First-principles data

BaMg6Sn2 in P4/mmm, #123, Li at the Mg position (Li_Mg) (14-fold site), site fraction 1/24 by rev-vdW-DF2 => near-Fermi-level density of states (DOS, window half-width ≈ 0.4 eV) 0.307 states/eV per atom
TiOCl in Pmmn, sheet, 2 layers by DFT (LDA) => near-Fermi-level density of states (DOS, window half-width ≈ 0.2 eV) 0.526 states/eV per atom
K2UO4 in I4/mmm, V substituting for U, 11.1% V by DFT-PBEsol => unit cell dimension a 4.334 Å, c-axis length 13.04 Å, mean distance between the dopant and its 6 nearest neighbours 2.084 Å, ΔV_atom/V_atom -0.273 %
Hf2MoFe3 in R-3m, neutral Fe-on-Hf antisite, 24-atom cell by DFT-HSE06 (remark: not the ground state) => near-Fermi-level density of states (DOS, window half-width ≈ 0.4 eV) 0.381 states/eV per atom, electron spin polarization in an energy window around EF 29.85 %, total magnetic moment per cell 28.3 Bohr magnetons, largest single-site spin moment (m_max) 3.355 Bohr magnetons
Mg3Au4Zn in P4/mmm, (110) surface, 6.9 Å film by DFT-HSE06 => computed Eg 0.00 eV
manganese aluminum (MnAl) in Pm-3m, #221, (110) surface plane, 14.4 Å thick film by r2SCAN+rVV10 => surface energy γ 1.68 J m⁻²
Pd5Au in C2/m, #12, (100) surface plane, 9.0 Å thick film by DFT-PBEsol => near-Fermi-level density of states (DOS, window half-width ≈ 0.2 eV) 1.870 states/eV per atom
SrAl, (10-10)-oriented slab, about 12 Å thick, with zinc in place of the outermost aluminum by HISS+SOC => computed Eg 0.00 eV
Zr2S3 in R-3, #148, neutral H interstitial (H_i), supercell size: 40 atoms by vdW-DF3-opt1 => near-Fermi-level density of states (DOS, window half-width ≈ 0.4 eV) 0.448 states/eV per atom
Li6Ac2As3P in Cm, #8 by DFT-r2SCAN => incompressibility 52 GPa
ordered Zr0.75Ti0.25Pd3 in P-3m1, #164 by DFT-PBEsol => longitudinal wave velocity of the polycrystalline aggregate 5.463 km/s, vt (polycrystal) 2.929 km/s, elastic Debye temperature θD 391.8 K
Pd5Au2Te in C2/m, #12 by DFT-r2SCAN => unit cell dimension a 5.854 Å, b lattice parameter 5.855 Å, c-axis length 8.180 Å
ZrNb2Pt in Ama2, #40 by PET-OMAD-S (machine-learned potential) => vt (polycrystal) 2.544 km/s, elastic Debye temperature θD 325.5 K
wolframite-type indium vanadate in P2/c, #13, Cu at the In position (Cu_In), site fraction 1/4 by DFT-r2SCAN => substitution energy 4.01 eV
Sc6CN2 in C2/m, (100) surface, 20.6 Å film by DFT-HSE06 => work function 2.49 eV
TaCoRu in Imma by DFT-r2SCAN (remark: doubtful: it includes the strain energy of another functional's geometry) => formation energy from the elements -0.06 eV per atom
Ru2CuAl3 in Cmmm, #65, (010) surface plane, 18.7 Å thick film by DFT-HSE06 => work function 4.81 eV
Fe2PdNi6, (001) film, about 7 Å thick (on the ordered crystal's own axes) by DFT (LDA) => near-Fermi-level density of states (DOS, window half-width ≈ 0.2 eV) 1.376 states/eV per atom, electron spin polarization in an energy window around EF -72.43 %, largest single-site spin moment (m_max) 2.817 Bohr magnetons
TiZrCoSi2 in F222, #22 by DFT-r2SCAN => mean atomic volume 15.4 Å3/atom
Sc2In3 in P4/m by r2SCAN+D3(BJ) => near-Fermi-level density of states (DOS, window half-width ≈ 0.2 eV) 0.640 states/eV per atom
MnFe4Al3 in P4/mmm, #123 by DFT-PBEsol (remark: doubtful) => net magnetization 0.35 Bohr magnetons per atom
La2CoAlO6 in R-3 by EV93 => average electron effective mass 1.36 m_e
Cu2ZnSnSe4 in I-42m, O substituting for Se, 1 in 16 by DFT-HSE06 => computed largest energy gap near the Fermi level 0.401 eV, computed energy gap between occupied and unoccupied states 0.401 eV [expt.: undoped Cu2ZnSnSe4 (tetragonal (kesterite or stannite), I-4): band gap 0.95 eV (300 K, spectroscopic ellipsometry)]
Cu2Ni3Ge2 in R-3m, #166, neutral vacant Cu site (Vac_Cu), pure-element reservoirs, 28-atom supercell by DFT-r2SCAN => ΔEf 0.74 eV
La3Ni2IrZn3 in P-6 by LAK (remark: doubtful: it includes the strain energy of another functional's geometry) => formation energy from the elements -0.44 eV per atom
copper metasilicate (CuSiO3) in Pmma, #51, vanadium at the Cu position, 12.5% V doping by r2SCAN+D3(BJ) (remark: not the ground state) => total magnetic moment per cell 8.001 Bohr magnetons, largest single-site spin moment (m_max) 1.599 Bohr magnetons
Ti3Rh6Sn2Ge in Immm, #71 by HSE12 => mean atomic volume 14.8 Å3/atom
ZrNi2Si3 in C2/m, Sb substituting for Si (5-fold site), 1 in 24 by DFT-PBEsol => substitution energy 1.43 eV
ordered Hf0.5Zr0.5O2 in I41md, #109, neutral vacant O site (Vac_O) (site 3 of 5), supercell size: 48 atoms by DFT-PBEsol => computed largest energy gap near the Fermi level 2.719 eV, computed energy gap between occupied and unoccupied states 1.172 eV
MgZrSb in I4/mmm by DFT-r2SCAN => computed Eg 0.00 eV
LiZn2GaSe4 in I-42m, #121, neutral Ga antisite on the Li site (Ga_Li), pure-element reservoirs, 40-atom supercell by r2SCAN+D4 (remark: doubtful: it includes the strain energy of another functional's geometry) => ΔEf 3.52 eV
CuGeSiP3 in Cm, #8, (010) surface plane, 5.6 Å thick film by DFT (LDA) (remark: doubtful: it includes the strain energy of another functional's geometry) => surface energy γ 1.02 J m⁻²